Computed values

With r²SCAN+U, we obtain for trigonal As2NiO6 (P-31m) a V/N of 10 A^3/atom.
With r²SCAN+rVV10, we obtain for rhombohedral Ca3S5Sc2 (R-3m) a V/N of 20 A^3/atom.
Calculations on ScTi2N2 (P-3m1) with r²SCAN+D4 yield a V/N of 12 A^3/atom.
Calculations on rhombohedral H4MgZr (R-3m) with r2SCAN meta-GGA yield a V/N of 9 A^3/atom.
With r²SCAN+U, we obtain for monoclinic Cu3GeO4 (C2/m) a V/N of 11 A^3/atom.
With r2SCAN meta-GGA, we obtain for tetragonal CuNi6O12 (I41/amd) a V/N of 10 A^3/atom.
With DFT (PBEsol), we obtain for tetragonal Ga2H3NbSbTi8 (P4/mmm) a V/N of 13 A^3/atom.
With r²SCAN+U, we obtain for tetragonal CoNb2O6 (cobalt(II) niobate) (P42/mnm) a V/N of 11 A^3/atom. As measured, CoNb2O6 (Pbcn) has a volume of 11.32 Å³/atom (diffraction).
With r2SCAN meta-GGA, we obtain for orthorhombic GdNaNbO7Ta (Imma) a V/N of 13 A^3/atom.
With DFT (PBEsol), we obtain for tetragonal KPPtSi2 (I4mm) a V/N of 18 A^3/atom.
With r²SCAN+U, we obtain for trigonal Mo2O3 (molybdenum sesquioxide) (P-31c) a V/N of 12 A^3/atom.
With r2SCAN meta-GGA, we obtain for tetragonal MoB2 (molybdenum diboride) (I41/amd) a V/N of 9 A^3/atom. When MoB2 (P6/mmm) is measured, the volume is 8.27 Å³/atom (diffraction).